Calculated properties

HSE06@PBE run on zinc-blende calcium telluride finished: computed bandgap = 3.85 eV [measured: CaTe (Fm-3m): optical gap = 4.1 eV]
GGA-PBEsol run on Mn3Co6Ga2Sn in P-3m1, -1.2% uniaxial strain along [0001] finished: atomic volume = 11.7 Å^3/atom
GGA-PBE run on titanium monosilicide (TiSi) in Cmmm, #65, +2% (001) biaxial strain finished: a-axis length = 3.728 Å, lattice parameter b = 4.270 Å, c-axis length = 3.751 Å, density = 4.224 g/cm³, nearest-neighbor distance averaged over all atoms = 2.644 Å, shortest center-to-vertex distance in the Ti coordination polyhedron = 2.644 Å [measured: unstrained TiSi (FeB type, Pnma): density = 4.34 g/cm³]
optB88-vdW run on CrSBr in Pmmn, spins ferromagnetic finished: total magnetic moment per atom = 1.00 Bohr magnetons per atom [measured: CrSBr (orthorhombic layered van der Waals, Pmmn): saturation moment per atom = 0.9167 μB (single crystal, in a saturating field, magnetization)]
r²SCAN run on NaMnVF6 in P42nm, +1% biaxial strain in the (001) plane finished: a-axis length = 4.896 Å, c-axis length = 9.628 Å, density = 3.494 g/cm³, nearest-neighbor distance averaged over all atoms = 1.999 Å, shortest center-to-vertex distance in the F coordination polyhedron = 1.939 Å, maximum first-shell bond length around fluorine = 2.514 Å
PBE+D3 run on AlBNSb in P-6m2, #187 finished: Hill-averaged shear modulus G_H = 30.69 GPa, modulus of elasticity (Hill average) = 79.31 GPa, C11 = 287.9 GPa, C12 = 128.0 GPa, C13 = 6.44 GPa, C33 = 31.00 GPa
GGA-PBEsol run on tantalum mononitride (TaN) in P63mc, #186 finished: Debye temperature from elastic wave velocities = 339.7 K
RPBE run on Ge2BiIn3Se8 in C222 finished: computed bandgap = 0.00 eV
r²SCAN+D3(BJ) run on ordered In0.5Ga0.5S in P-6m2, #187 finished: K_0 = 33 GPa
GFN1-xTB (tight binding) run on TiPtSe4 in P-3m1 finished: atomic volume = 18.9 Å^3/atom
HSE06@PBE run on MoSnSi in P3212, #153, -3% (0001) biaxial strain finished: computed bandgap = 0.67 eV
HSE06 run on yttrium orthoaluminate (YAlO3) in R32, #155, P = 4 GPa finished: computed bandgap = 5.99 eV
LDA run on tantala (Ta2O5) in Pmm2, #25, P = 20 GPa finished: maximum first-shell bond length around oxygen = 2.115 Å, volume change = -7.485 %
SCAN run on ordered Si0.5Ge0.25Sn0.25 in P3m1, #156 finished: DOS near E_F (about ±0.2 eV) = 0.016 states/eV per atom
GGA-PBE run on Ba2SnTiO6 in P4/mmm, #123 finished: atomic volume = 13.9 Å^3/atom
r²SCAN run on tungsten diarsenide (WAs2) in C2/m, #12, in the unit cell of NbAs2 finished: nearest-neighbor distance averaged over all atoms = 2.610 Å, ⟨d⟩ from the W site to its 11 NNs = 2.858 Å